Crystal  Symmetry  System  Method  Remark  ω_max(Γ) [cm⁻¹]  measured
NbSiCSn  P3m1  -  PET-MAD-S 1.6 (machine-learned potential)  without LO-TO splitting  791  -
PdMg2  Fm-3m  -  PET-MAD-S 1.6 (machine-learned potential)  without LO-TO splitting  254  -
Ca3SbN  Pm-3m  +2% [110] uniaxial strain  GGA-PBE  without LO-TO splitting  328  -
Al2AsSb  Pmn21  in the Ga2AsSb lattice  PET-OMat-S (machine-learned potential)  without LO-TO splitting  353  -
tin zinc oxide (Sn3ZnO4)  Pmm2  -  MACE-MPA-0+D3(BJ) (machine-learned potential)  without LO-TO splitting  529  -
CdHgSSe  P3m1  -1.6% uniaxial strain along [0001]  MACE-MPA-0 (machine-learned potential)  without LO-TO splitting  240  -
WMo3 intermetallic  Cmmm  -1.5% [010] uniaxial strain  PET-OMAD-S (machine-learned potential)  without LO-TO splitting  253  -
hafnium titanium niobium carbide (HfTi4NbC6)  P3m1  -  PET-MAD-S 1.6 (machine-learned potential)  without LO-TO splitting  715  -
Sc2InBi3  P-6m2  -  PET-OMat-S (machine-learned potential)  without LO-TO splitting  198  -
zinc(II) oxide  F-43m  +1.5% [111] uniaxial strain  Tersoff (force field)  without LO-TO splitting  659  ZnO (P63mc): highest zone-centre phonon 552 cm⁻¹ (the silent B1 mode, at 10 K, by inelastic neutron scattering, on a single crystal)
rock-salt terbium mononitride  -  -  PET-OMat-S (machine-learned potential)  without LO-TO splitting  115  -
scandium(III) chloride  R-3  -  PBE+D3(BJ)  without LO-TO splitting  350  -
CuAu-ordered AlGaN2  -  under biaxial strain of +1% in the (001) plane  PET-MAD-S 1.6+D3(BJ) (machine-learned potential)  without LO-TO splitting  691  -
In2Al2P3Sb  Pm  -  r²SCAN+rVV10  without LO-TO splitting  380  -
hafnium titanium oxide (Hf3TiO8)  Cmmm  -  r²SCAN  without LO-TO splitting  719  -
In2TeSe  R3m  -  LDA  without LO-TO splitting  220  -
BiSb3Se6  R3m  -  PET-OMat-S+D3(BJ) (machine-learned potential)  without LO-TO splitting  209  -
YScBN3  Imm2  -  PET-OMat-S (machine-learned potential)  without LO-TO splitting  676  -
CoAuPb4 intermetallic  I422  -  MACE-MPA-0 (machine-learned potential)  without LO-TO splitting  115  -
ScInCS  P3m1  -  r²SCAN+rVV10  without LO-TO splitting  629  -
Al4P3As  Amm2  -  GGA-PBEsol  without LO-TO splitting  426  -
Li2CrF6  P42/mnm  -  MACE-MPA-0 (machine-learned potential)  without LO-TO splitting  597  -
HfZr2TiN4  Imm2  -  PET-MAD-S 1.6 (machine-learned potential)  without LO-TO splitting  659  -
molybdenum disulphide  -  nanosheet  GFN1-xTB (tight binding)  without LO-TO splitting  410  -
zirconium dioxide  P42/nmc  at p = 7.5 GPa  optB88-vdW  without LO-TO splitting  666  ZrO2 (tetragonal, P42/nmc) at ambient pressure: highest zone-centre phonon 648 cm⁻¹ (powder, Raman spectroscopy)
Ga6N2As3Sb  P3m1  -  PET-MAD-S 1.6 (machine-learned potential)  without LO-TO splitting  616  -
rock-salt barium selenide  -  -  r²SCAN  without LO-TO splitting  107  highest zone-centre phonon 100 cm⁻¹ (infrared reflection TO mode)
InAl2N2As  I-4m2  -  PET-OMAD-S (machine-learned potential)  without LO-TO splitting  537  -
indium gallium arsenide (InGa2As3)  Imm2  -  r²SCAN  without LO-TO splitting  260  -
Al2NP  R3m  +2% biaxial strain in the (0001) plane, other dimensions held  PBE+D3(BJ)  without LO-TO splitting  633  -
indium aluminum selenide (InAlSe3)  R32  -  SevenNet-l3i5 (machine-learned potential)  without LO-TO splitting  259  -
strontium scandium hafnium oxide (SrSc2HfO6)  R32  -  MACE-MPA-0 (machine-learned potential)  without LO-TO splitting  711  -